DFT results

formula; space group; case; theory; remark; result; lab value
ordered LuSBr0.5I0.5; #25; -; HSE06+D3(BJ); -; volume 28.7 Å^3/atom; -
Zn5Ag; P4/mmm; -; PET-OMat-S (machine-learned potential); -; lowest ω_opt(Γ) (< 0 if imaginary) 40.54 cm^-1; -
scandium cobalt aluminum silicide (Sc3CoAl3Si2); #189; -; GAM; -; calculated E_gap 0.00 eV; -
rubidium potassium gold arsenide (RbKAuAs); #40; at 6 gigapascals; TASK; -; calculated Eg^dir 1.661 eV; -
Nb3Co2Cu intermetallic; #164; uniaxial strain ε = +2% along [11-20]; HISS; -; volume 14.1 Å^3/atom; -
YAsTe; P4/nmm; -; PET-OMat-S (machine-learned potential); without LO-TO splitting; highest optical phonon frequency at Γ 177 cm^-1; -
Li2CdCl2Br2; #65; -; PBEsol; -; "Hill shear modulus 11.29 GPa; Young's modulus (Voigt–Reuss–Hill average) 29.42 GPa; Voigt-Reuss-Hill Poisson ratio ν_VRH 0.303; longitudinal wave velocity of the polycrystalline aggregate 3.217 km s⁻¹; aggregate shear-wave velocity VS 1.712 km s⁻¹"; -
wurtzite MgO; P63mc; -; PBEsol; -; volume 11.9 Å^3/atom; MgO (Fm-3m): volume = 9.34 Å³/atom (diffraction)
LaZn2Al2 intermetallic; #139; -; LDA; without LO-TO splitting; highest optical phonon frequency at Γ 272 cm^-1; -
Ti2CAs; #160; -; mBEEF; -; "D(E) averaged from about 0.2 eV below to about 0.2 eV above EF 0.561 states/eV per atom; Fermi-surface average of vF 4.113 10⁵ m/s"; -
ZrSc7Bi4; I-42m; -; r²SCAN; without LO-TO splitting; highest optical phonon frequency at Γ 265 cm^-1; -
Au2Cd intermetallic; #71; -; PBEsol; -; volume 17.8 Å^3/atom; -
PCl3; #173; at 1 gigapascals; LDA; -; volume 23.7 Å^3/atom; -
Zn6SSe5; P3m1; -; r²SCAN; -; "theoretical density 5.103 g cm⁻³; mean distance to the closest neighbouring atom 2.421 angstrom; cell length a 3.968 angstrom; length of lattice vector c 19.55 angstrom; average nearest-neighbor distance at the 4-coordinate Zn site 2.435 angstrom"; -
Ba3Sr3P3ICl2; #8; -; SG4; -; formation energy -1.55 eV atom⁻¹; -
lanthanum scandium selenide (LaScSe2); #160; -; r²SCAN; -; "D(E) averaged from about 0.2 eV below to about 0.2 eV above EF 0.386 states/eV per atom; Fermi-surface average of vF 3.095 10⁵ m/s; Drude plasma energy ħω_p averaged over directions 2.145 eV; orientationally averaged ρλ figure of merit 40.85 10⁻¹⁶ Ω m²; bulk resistivity × MFP, basal plane 35.48 10⁻¹⁶ Ω m²; product of resistivity and electron mean free path along the c direction 58.58 10⁻¹⁶ Ω m²"; -
zirconium tantalum niobium germanide (ZrTaNb2Ge2); #99; -; PBEsol; -; "D(E) averaged from about 0.4 eV below to about 0.4 eV above EF 0.438 states/eV per atom; maximum zone-centre vibrational frequency of the computational cell 311.2 cm^-1"; -
TiSn2O6; P-31m; on the lattice of ZrSn2O6; SevenNet-l3i5 (machine-learned potential); without LO-TO splitting; highest optical phonon frequency at Γ 584 cm^-1; -
rhombohedral Bi2Se3; -; -; sX-LDA; -; calculated E_gap 0.63 eV; band gap = 0.35 eV (rhombohedral alpha)
Mg2CdZn2Se5; R3m; +1% biaxial strain in the (0001) plane; PBEsol; doubtful; static k value 9.5; -
tungsten hydride (WH); #194; -; r²SCAN; -; volume 8.8 Å^3/atom; -
TiV4W intermetallic; #216; +1% equibiaxial strain in (001); r²SCAN; -; volume 14.4 Å^3/atom; -
Li2HgSnTeSe3; #8; -; HSE06; doubtful: it includes the strain energy of another functional's geometry; formation energy -0.74 eV atom⁻¹; -
TaMo intermetallic; #67; -; HSEsol; -; "D(E) averaged from about 0.2 eV below to about 0.2 eV above EF 0.572 states/eV per atom; Fermi-surface average of vF 6.626 10⁵ m/s"; -